MACE-MPA-0 (machine-learned potential) predicts that TiW3S4Se4 in P3m1 (remark: doubtful: it includes the strain energy of another functional's geometry) has an energy of formation of -0.75 eV per atom.

r2SCAN+SOC predicts that Mg3Zn4Si2 in P-62m has an energy of formation of -0.06 eV per atom.

r2SCAN meta-GGA gives Nb2CoCu in I4/mmm (uniaxial [110] strain of +3%, laterally clamped) a calculated band gap of 0.00 eV.

DFT (PBEsol) predicts that Au5Zn4Si in P4/mmm has a bulk modulus of 137 GPa.

rMS-RPBEl predicts that ZrS3 in Cmcm (at 1.5 GPa) has a calculated band gap of 1.15 eV. As measured, ZrS3 (P21/m) at ambient pressure has a band gap of 2.0 eV (roughly, at an unstated temperature).

r2SCAN meta-GGA predicts that TaNiB in Cmcm has a longest distance from B to its first shell of neighbours of 1.791 Å.

rev-vdW-DF2 gives TiAg in Fd-3m a density of states within about 0.4 eV of the Fermi level of 1.429 states/eV per atom, a spin polarisation near the Fermi level of 1.95 % and a largest spin moment on one atom of 0.892 μB.

DFT (PBEsol) gives Chevrel-phase NpMo6Se8 ((0001)-plane biaxial strain: +1.5%, cell clamped out of plane) a density of states within about 0.4 eV of the Fermi level of 0.672 states/eV per atom, a spin polarisation near the Fermi level of 57.94 %, a largest spin moment on one atom of 3.756 μB, an energy relative to the unstrained cell of 4.357 meV/atom and a mean in-plane stress, positive in tension of 2.341 GPa.

MACE-MPA-0 (machine-learned potential) predicts that La6SbBi5 in C2/m (+1.5% uniaxial strain along [100], other dimensions held) has an energy relative to the unstrained cell of 2.240 meV/atom and a uniaxial stress, positive in tension of 1.281 GPa.

PET-OMAD-S (machine-learned potential) predicts that TaTi3Si4C8 in R3m (under an applied pressure of 8 GPa) has a volume of 11.3 Å³ per atom.

PBEsol+DMFT gives Ru4FeAl3 in P4/mmm a largest lasting moment of a d shell in the paramagnet of 2.303 μB, a largest instantaneous moment of a d shell of 2.621 μB and a mass enhancement of the quasiparticles of 1.636.

HSE06 hybrid DFT gives Sc2ZnAl in P4/mmm a calculated band gap of 0.00 eV.